Calculated properties

scandium antimonide (P4/mmm); PET-OMat-S (machine-learned potential); ΔE_f -0.61 eV/atom; vs observed: ScSb (Fm-3m): formation enthalpy -224 kJ/mol (298 K, direct synthesis calorimetry)
Sc2GeAt2 (R-3m); OFR2 (remark: doubtful: it includes the strain energy of another functional's geometry); ΔE_f -1.17 eV/atom
InGaAlAs3 (I4mm); SCAN (remark: doubtful: it includes the strain energy of another functional's geometry); ΔE_f -0.12 eV/atom
Zn2SnGeAs4 (Ama2); DFT (PBEsol); ΔE_f -0.10 eV/atom